Simulation summary

Calculations on Mg3CdO4 (C2/m) with GGA-PBE yield a volume of 10.7 Å³ per atom.
With GGA-PBE, we obtain for full-Heusler FeCo$_{2}$Si (+1% (001) biaxial strain, out-of-plane dimension fixed) (remark: doubtful) a density of states within about 0.2 eV of the Fermi level of 0.710 states/eV per atom and a spin polarisation near the Fermi level of -49.67 %.
With GGA-PBEsol, we obtain for Ti2Nb3N5 (C2/m) (+1% uniaxial strain along [100]) a calculated band gap of 0.00 eV.
Calculations on Ge$_{3}$Si$_{5}$C$_{5}$Sn$_{3}$ (R3m) ((0001) plane strained biaxially by +4.5%) with GGA-PBEsol yield a density of states within about 0.4 eV of the Fermi level of 0.095 states/eV per atom.
With PET-OMAD-S (machine-learned potential), we obtain for HfMoN (I-4m2) (remark: without LO-TO splitting) a highest zone-center phonon of 618 cm⁻¹.
Calculations on an atomically thin sheet of BiSbSe$_{3}$ with r2SCAN+D4 (remark: doubtful) yield an ionization energy of 5.91 eV.
With SCAN, we obtain for HfRhGe (P-62m) ((0001) plane strained biaxially by -1%) a density of states within about 0.2 eV of the Fermi level of 0.533 states/eV per atom.
Calculations on NbWMo$_{2}$S$_{8}$ (Pmm2) with r2SCAN+D3(BJ) yield a longest distance from W to its first shell of neighbours of 2.411 Å.
Calculations on Cu$_{5}$FBr$_{4}$ (I4/mmm) with GGA-PBE yield a volume of 19.8 Å³ per atom.
Calculations on SrCaO2 (R-3m) (-1.2% uniaxial strain along [0001]) with rigid-ion Morse (force field) yield an energy relative to the unstrained cell of 0.711 meV/atom and a uniaxial stress, positive in tension of -1.195 GPa.
With GGA-PBE, we obtain for KFe2As2 (I4/mmm) (+1% uniaxial strain along [100]) a magnetic moment of 0.29 μB per atom.
With PET-OMat-S+D3(BJ) (machine-learned potential), we obtain for Ga4TeSe3 (P3m1) (remark: without LO-TO splitting) a highest zone-center phonon of 293 cm⁻¹.
Calculations on AuBiS$_{2}$ (P-6m2) with r²SCAN yield a calculated smallest direct gap of 1.765 eV.
With rVV10, we obtain for MoSi2-type Au$_{2}$Al (remark: doubtful: it includes the strain energy of another functional's geometry) a formation energy of -0.25 eV per atom. When Au2Al (phase not stated) is measured, the formation enthalpy is -25 kcal/mol (298 K).
With LDA, we obtain for Ni$_{3}$Pd (Fm-3m) (at 7.5 GPa) a magnetic moment of 0.37 μB per atom. Measurements on Ni0.75Pd0.25 (alloy, Fm-3m) at ambient pressure find a saturation moment per atom of 0.59 μB.
Calculations on SiGe (P3m1) with LDA yield a calculated smallest direct gap of 0.642 eV.
With SevenNet-l3i5 (machine-learned potential), we obtain for Cr$_{3}$GaO (Pm-3m) a lowest optical phonon at the zone centre (negative if imaginary) of 56.26 cm⁻¹.
With MACE-MPA-0 (machine-learned potential), we obtain for Cd$_{4}$As$_{2}$S (P3m1) a volume of 30.6 Å³ per atom.
With GGA-PBEsol, we obtain for an atomically thin sheet of ScBiSb$_{2}$Se$_{6}$ an electron effective mass of 0.19 electron masses.
With GGA-PBE, we obtain for GaAl$_{2}$ (P-3m1) (+3% strain applied along the [0001] axis) a lattice constant a of 2.879 Å, a lattice constant c of 7.295 Å, a density of 3.923 g/cm³, a mean distance to the nearest neighbour of 2.879 Å, a shortest distance from Ga to its first shell of neighbours of 2.879 Å and a longest distance from Ga to its first shell of neighbours of 2.965 Å.
Calculations on PbVAlO$_{4}$ (Cmce) with PBE+U yield a lattice constant a of 12.09 Å, a lattice constant b of 10.75 Å and a lattice constant c of 5.569 Å.
Calculations on TiO$_{2}$ (P3$_{1}$21) ((0001) plane strained biaxially by +2%) with GGA-PBEsol yield a lattice constant a of 5.826 Å, a lattice constant c of 6.107 Å, a density of 2.216 g/cm³, a mean distance to the nearest neighbour of 1.813 Å, a shortest distance from O to its first shell of neighbours of 1.813 Å and a longest distance from O to its first shell of neighbours of 1.813 Å. In experiments on unstrained TiO2 (phase not stated), the density is 4.2 g/cm³ (300 K).
Calculations on SnSiS$_{4}$ (C2) with PBEsol+D3 (remark: doubtful: it relaxed to a cell whose proportions differ from the given one's by over 8%) yield a volume of 24.6 Å³ per atom.
With MACE-MPA-0 (machine-learned potential), we obtain for NiAgIn$_{2}$ (P2/m) a lowest optical phonon at the zone centre (negative if imaginary) of 38.21 cm⁻¹.